Simulation summary

Bi1 Cl12 Cs4 Sb1 (R-3m, rhombohedral)
functional: HSE06
calculated energy band gap: 0.8 eV

ScCo₃B₂ (scandium cobalt boride) (P6/mmm, hexagonal)
functional: r2SCAN
maximum magnetic moment on an individual atom: 0.55 Bohr magnetons
saturation magnetization: 0.00 T
absolute value of the spin polarization at E_F: 0.0 %
energy of the lowest non-ferromagnetic order relative to the ferromagnetic state: -13 meV per magnetic atom

CsNiCl₃ (cesium nickel chloride) (Pm-3m, cubic)
functional: r2SCAN+U+rVV10
maximum magnetic moment on an individual atom: 1.66 Bohr magnetons
saturation magnetization: 0.00 T
energy of the lowest non-ferromagnetic order relative to the ferromagnetic state: -117 meV per magnetic atom
experiment: CsNiCl3 (P63/mmc): ordered moment = 1.05 μB (for Ni, extrapolated to 0 K)

Zr₂AlC MAX phase
functional: r2SCAN
calculated energy band gap: 0.0 eV

intermetallic NaInSn₃ (P2/m, monoclinic)
functional: r2SCAN
volume: 32 Å^3/atom

Cd₂AuGaO₄ (cadmium gold gallium oxide) (P-3m1, trigonal)
functional: PBE
ΔE_f: -0.9 eV atom⁻¹

TlPb₂Ta₃O₁₀ (thallium lead tantalum oxide) (Amm2, orthorhombic)
functional: r2SCAN
ΔE_f: -2.5 eV atom⁻¹

Ge1 Hf3 O8 (I-42m, tetragonal)
functional: PBE
calculated E_g^dir: 4.65 eV

As4 Cs2 Ni2 O11 (P1, triclinic)
functional: HSE06
calculated E_g^dir: 3.28 eV
mass per unit volume: 4.01 g/cm^3

Ca1 Li2 O4 Si1 (I-42m, tetragonal)
functional: HSE06
calculated E_g^dir: 7.72 eV

B4 Cr4 H1 Ni1 (Immm, orthorhombic)
functional: r2SCAN
calculated energy band gap: 0.0 eV

In2ZrBr6 (P21/c)
functional: r2SCAN+rVV10
ΔE_f: -1.2 eV atom⁻¹

B1 Lu3 O6 (P2₁/m, monoclinic)
functional: PBE
mass per unit volume: 8.05 g/cm^3
formation energy ΔE_cp relative to the most competing phases: 44 meV atom⁻¹
cohesive energy (E_coh): 6.99 eV atom⁻¹

intermetallic Rh₂IrPtAl₄ (P4/mmm, tetragonal)
functional: r2SCAN
magnetization M: 0.0 μ_B/atom

intermetallic ZrTiAl₄ (F-43m, cubic)
functional: r2SCAN
calculated energy band gap: 0.0 eV

NiTi₄S₈ (nickel titanium sulfide) (F-43m, cubic)
functional: r2SCAN
magnetization M: 0.0 μ_B/atom

CuVO3 (Cmcm)
functional: r2SCAN+U
magnetization M: 0.0 μ_B/atom

NaLiBe₂N₂ (sodium lithium beryllium nitride) (P2₁, monoclinic)
functional: r2SCAN+rVV10
mass per unit volume: 2.17 g/cm^3
formation energy ΔE_cp relative to the most competing phases: 42 meV atom⁻¹
cohesive energy (E_coh): 4.21 eV atom⁻¹

Cl3 Co1 O6 (P-1, triclinic)
functional: r2SCAN+U
ΔE_f: -0.3 eV atom⁻¹

BaMg4GeSb2 (R-3m)
functional: HSEsol
calculated energy band gap: 0.8 eV

Cl6 Po1 V1 (P-31m, trigonal)
functional: r2SCAN with spin-orbit coupling in second variation
orbital contribution μ_L to the moment of the most magnetic atom in r²SCAN: -0.010 Bohr magnetons

Na3AlF6 (Fm-3m)
functional: r2SCAN
mass per unit volume: 2.86 g/cm^3
formation energy ΔE_cp relative to the most competing phases: 68 meV atom⁻¹
cohesive energy (E_coh): 4.54 eV atom⁻¹
experiment: density = 2.77 g/cm³ (cubic, high-temperature phase, stable above 565 C)

Sr3Ir2O9 (R-3m)
functional: r2SCAN
volume: 13 Å^3/atom

HfTi3O8 (P-4m2)
functional: HSE06
ΔE_f: -3.3 eV atom⁻¹

CoReO₄ (cobalt rhenium oxide) (Cmmm, orthorhombic)
functional: r2SCAN
maximum magnetic moment on an individual atom: 2.38 Bohr magnetons
saturation magnetization: 0.00 T
absolute value of the spin polarization at E_F: 0.0 %
energy of the lowest non-ferromagnetic order relative to the ferromagnetic state: -79 meV per magnetic atom

stannite Cu₂CoSnSe₄
functional: r2SCAN
calculated energy band gap: 0.2 eV

Li4HfGeN4 (P21/m)
functional: HSE06
calculated energy band gap: 3.4 eV

Al2 As3 B1 (Cmc2₁, orthorhombic)
functional: HSEsol
magnetization M: 0.0 μ_B/atom

Fe₇As (iron arsenide) (Im-3m, cubic)
functional: r2SCAN
maximum magnetic moment on an individual atom: 2.86 Bohr magnetons
saturation magnetization: 2.25 T
absolute value of the spin polarization at E_F: 22 %
energy of the lowest non-ferromagnetic order relative to the ferromagnetic state: 234.1 meV per magnetic atom

CaBe₂N₂ (calcium beryllium nitride) (Fddd, orthorhombic)
functional: PBE
volume: 9 Å^3/atom
experiment: CaBe2N2 (I4/mcm): volume = 10.64 Å³/atom (diffraction)

CaLaNiO₄ (calcium lanthanum nickel oxide) (I4mm, tetragonal)
functional: r2SCAN+U
remark: the magnetic order is undecided
magnetization M: 0.1 μ_B/atom

Al₃CrO₆ (aluminum chromium oxide) (R32, rhombohedral)
functional: PBE
ΔE_f: -2.7 eV atom⁻¹